Benchmark for BaBiBS4 (C2/m)

### Band gap
| source | value | notes |
|---|---|---|
| DFT (LDA) | 1.84 eV | calculated |
| DFT-PBE | 1.96 eV | calculated |
| vdW-DF-C09 | 2.01 eV | calculated |
| HSE06 with spin-orbit coupling | 2.31 eV | calculated |
| B3PW91 | 3.21 eV | calculated |
| DFT-r2SCAN | 2.34 eV | calculated |
| EV93 | 2.36 eV | calculated |
| TASK | 2.98 eV | calculated |
| TM | 2.15 eV | calculated |
| SCAN | 2.20 eV | calculated |
| optB86b-vdW | 1.99 eV | calculated |
| DFT-HSE06 | 2.78 eV | calculated |
| DFT-PBEsol | 1.66 eV | calculated |
| GW (G₀W₀@r²SCAN) | 3.24 eV | calculated |
| lab | 2.34 eV | experimental value quoted from Geng et al. |

### Volume
| source | value | notes |
|---|---|---|
| r²SCAN+rVV10 | 24.64 Å³/atom | calculated |
| DFT (LDA) | 22.93 Å³/atom | calculated |
| SevenNet-0 (machine-learned potential) | 25.78 Å³/atom | calculated |
| DFT-r2SCAN | 25.57 Å³/atom | calculated |
| PET-OMAD-S (machine-learned potential) | 23.71 Å³/atom | calculated |
| DFT-PBE | 25.97 Å³/atom | calculated |
| DFT-HSE06 | 25.77 Å³/atom | calculated |
| DFT-PBEsol | 23.63 Å³/atom | calculated |
| PET-MAD-S 1.6+D3(BJ) (machine-learned potential) | 24.76 Å³/atom | calculated |
| PET-MAD-S 1.6 (machine-learned potential) | 25.66 Å³/atom | calculated |
| lab | 24.76 Å³/atom | 293 K, diffraction |